Simulation summary

Mn3CrRh4Te4 (P-4m2) by DFT-r2SCAN => V/N 19.3 A^3/atom
CsYCdSe3 (Cmcm, No. 63) by DFT-PBE => V/N 32.9 A^3/atom; vs observed: volume 30.91 Å³/atom (153 K, diffraction)
MoN (P63/mmc, No. 194) by DFT-r2SCAN => V/N 10.0 A^3/atom; vs observed: MoN (P63mc): volume 10.01 Å³/atom (diffraction)
HfIrGe (Pnma, No. 62) by DFT-r2SCAN => V/N 16.9 A^3/atom
KLaCo4P4 (P4/mmm, No. 123) by DFT-PBEsol => V/N 16.2 A^3/atom
kermesite (Sb2OS2) by DFT-PBE => V/N 24.5 A^3/atom; vs observed: volume 21.36 Å³/atom (diffraction)
Lu4Y2MgNi2 (Immm) by DFT-r2SCAN => V/N 24.2 A^3/atom
CrS (R3m, No. 160) by DFT-r2SCAN => V/N 16.9 A^3/atom; vs observed: CrS (P63/mmc): volume 14.81 Å³/atom (diffraction)
Ti2CuSb3 (P-4m2, No. 115) by DFT-PBE => V/N 20.0 A^3/atom; vs observed: volume 22.18 Å³/atom (diffraction)
Sr2LuTaO6 (R-3, No. 148) by DFT-r2SCAN => V/N 13.8 A^3/atom
Gd(OH)2Cl (P21/m, No. 11) by DFT-PBE => V/N 12.7 A^3/atom; vs observed: volume 12.00 Å³/atom (141 K, diffraction)
rock salt MgSe (Fm-3m, No. 225) by DFT-PBE => V/N 20.9 A^3/atom
Na7Cu4P4 (Pm, No. 6) by DFT-r2SCAN => V/N 20.4 A^3/atom
ZrSCl (I-4m2, No. 119) by DFT-r2SCAN => V/N 24.1 A^3/atom
NaScPb (Pnma) by DFT-r2SCAN => V/N 28.3 A^3/atom
scheelite-type KTcO4 (I41/a, No. 88) by DFT-r2SCAN => V/N 16.8 A^3/atom; vs observed: volume 16.99 Å³/atom (diffraction)
Ca2Cu2O5 (Cmcm) by DFT-r2SCAN => V/N 11.5 A^3/atom
CCl4 (I-42m, No. 121) by r²SCAN+rVV10 => V/N 24.4 A^3/atom
CsK2Lu3O6 (Cmcm) by DFT-HSE06 => V/N 16.2 A^3/atom
K2NiF4-type Sr2SnO4 (I4/mmm, No. 139) by r²SCANh => V/N 14.7 A^3/atom
Sc2WOs3 (P63/mmc) by DFT-r2SCAN => V/N 17.0 A^3/atom
CsTlI2 (P4/mmm, No. 123) by DFT-PBE => V/N 44.7 A^3/atom
MnSnO4 (I41md, No. 109) by r²SCAN+rVV10 => V/N 10.6 A^3/atom
Rb6V11O28 (Pm, No. 6) by r²SCAN+U => V/N 15.1 A^3/atom
CrVO3(AsO4) (P1, No. 1) by DFT-r2SCAN => V/N 12.3 A^3/atom
MnPdF4 (Cmmm, No. 65) by r²SCAN+U => V/N 13.7 A^3/atom
LuAcCl6 (P312, No. 149) by r²SCAN+rVV10 => V/N 33.5 A^3/atom
Sr2Pt (Pnnm, No. 58) by DFT-PBE => V/N 38.1 A^3/atom
PdAsSe (P213, No. 198) by DFT-r2SCAN => V/N 19.3 A^3/atom; vs observed: volume 18.87 Å³/atom (diffraction)
NaSbO2(OH)2 (Fdd2, No. 43) by r²SCAN+rVV10 => V/N 9.4 A^3/atom
Li2(N3)Cl (Pmn21, No. 31) by DFT-PBE => V/N 18.3 A^3/atom
Cs2CuF4 (Cmce) by DFT-r2SCAN => V/N 19.5 A^3/atom